Computed values

Within PBE, Ti2SiGe (C2/m) (-2.4% biaxial strain in the (010) plane) is found to have a density of states N(E) averaged over approximately EF ± 0.2 eV of 0.508 states/eV per atom, an energy relative to the unstrained structure of 11.11 meV per atom and a mean in-plane stress σ∥ (positive = tensile) of -4.928 GPa. ordered GaAs₀.₂₅P₀.₇₅ (P4̄3m, #215) (+2.4% uniaxial deformation along [110]) was studied in PBE, where its atomic volume equals 21.8 Å³ per atom. Cs2Na2PBr (P4mm) was studied in MS2 (remark: doubtful: it includes the strain energy of another functional's geometry), where its E_form equals -0.83 eV atom⁻¹. Within PBE0, ordered Zr₀.₅Hf₀.₅O₂ (I4̄m2, #119) (constrained to the ZrTiO₄ lattice) is found to have a calculated direct band gap of 6.922 eV. Within PET-OMAD-S (machine-learned potential), Ta5Pt3Si8 (Pm) (+2.25% biaxial strain in the (001) plane) is found to have an atomic volume of 15.3 Å³ per atom. Pb₄Sn₂Sb₂O₁₃ (Imm2, #44) was studied in mBJ, where its calculated band-gap energy equals 2.31 eV. Within PBEsol, Ir₅CoSi₂Ge (Pm, #6) is found to have a net magnetization of 0.17 μB/atom. Within PBE, the Rh-Co-Ni compound RhCo₂Ni (Pmm2, #25) (-2.4% uniaxial deformation along [010]) is found to have an atomic volume of 11.7 Å³ per atom. Within rev-vdW-DF2, GeBr₄ (P2₁/c, #14) (biaxially strained by +1.5% in the (001) plane) is found to have an energy relative to the unstrained structure of 0.629 meV per atom and a mean in-plane stress σ∥ (positive = tensile) of 0.191 GPa. γ-Si3N4 (Fd-3m) was studied in PBEsol, where its E_form equals -1.18 eV atom⁻¹. In the lab, it shows a formation enthalpy of -776 kJ/mol (powder, oxide melt drop solution calorimetry). Within PET-OMAD-S (machine-learned potential), Pb₄C₃Ge (P4̄m2, #115) (+3% equibiaxial strain in (001), other strain components zero) is found to have an energy relative to the unstrained structure of 17.14 meV per atom and a mean in-plane stress σ∥ (positive = tensile) of 4.062 GPa. barium cadmium fluoride (BaCdF₄) (R3̄m, #166) was studied in PBEsol (remark: without LO-TO splitting), where its highest phonon wavenumber at q = 0 (without LO–TO splitting) equals 337 cm-1.